{"formula": "WMo₃S₈", "sg": "P6̄m2", "case": "-2% biaxial strain parallel to (0001)", "xc": "PBE+D3(BJ)", "lattice constant a [Å]": 3.086, "cell length c [Å]": 24.33, "ρ [g/cm^3]": 6.023, "average nearest-neighbor distance ⟨dNN⟩ [Å]": 2.388, "min. S–1NN distance [Å]": 2.386, "longest center-to-vertex distance in the S coordination polyhedron [Å]": 2.395}
{"formula": "CuInF₄", "sg": "C2/m", "case": "-0.8% biaxial strain parallel to (001)", "xc": "PET-OMat-S+D3(BJ) (machine-learned potential)", "V/N [Å³/atom]": 14}
{"formula": "GeGa2Te4", "sg": "R-3m", "xc": "r²SCAN+D3(BJ)", "DOS within ~0.2 eV of EF [states/eV per atom]": 0.408}
{"formula": "Al2S3", "sg": "R-3c", "xc": "PET-OMat-S (machine-learned potential)", "Hill-averaged shear modulus GH [GPa]": 51.16, "polycrystalline Young's modulus (Hill) [GPa]": 130.3, "C11 [GPa]": 172.6, "C12 [GPa]": 63.78, "C13 [GPa]": 54.75, "C33 [GPa]": 172.2}
{"formula": "SnSiO₄", "sg": "Cmmm", "case": "-0.75% biaxial strain parallel to (010)", "xc": "DFT (LDA)", "computed bandgap energy [eV]": 2.3}
{"formula": "WMoO₆", "case": "2D sheet, both in-plane lattice constants changed by +0.8%", "xc": "DFT (LDA)", "hole effective mass mh* harmonically averaged over directions [m_0]": 1.190}
{"formula": "WCrGe₂Si₂", "sg": "Amm2", "case": "+2% biaxial strain parallel to (100)", "xc": "DFT-r2SCAN", "DOS within ~0.2 eV of EF [states/eV per atom]": 0.102, "E_strain [meV atom⁻¹]": 15.29, "mean in-plane normal stress in the tension-positive convention [GPa]": 8.616}
{"formula": "WS₂", "sg": "P6₃/mmc", "case": "+3% biaxial strain parallel to (0001)", "xc": "PET-MAD-S 1.6+D3(BJ) (machine-learned potential)", "V/N [Å³/atom]": 19, "experiment": "unstrained WS2 (P63/mmc): volume = 17.68 Å³/atom (diffraction)"}
{"formula": "AlB2As3", "sg": "P-6m2", "case": "at 0.5 GPa", "xc": "PBE+D3(BJ)", "relative change in volume ΔV/V0 [%]": -1.167}
{"formula": "Ca₂CuFeO₄", "sg": "P4/mmm", "case": "+1.2% biaxial strain parallel to (001)", "xc": "PBE+rVV10L", "V/N [Å³/atom]": 12}
{"formula": "scheelite-type AgReO₄", "xc": "mBJ", "remark": "doubtful", "hole effective mass mh* harmonically averaged over directions [m_0]": 5.091}
{"formula": "Zn₂SnSiO₆", "sg": "R3", "xc": "DFT-r2SCAN", "lattice constant a [Å]": 5.061, "cell length c [Å]": 13.70, "ρ [g/cm^3]": 6.122, "average nearest-neighbor distance ⟨dNN⟩ [Å]": 1.870, "min. Sn–1NN distance [Å]": 2.024, "longest center-to-vertex distance in the Sn coordination polyhedron [Å]": 2.090}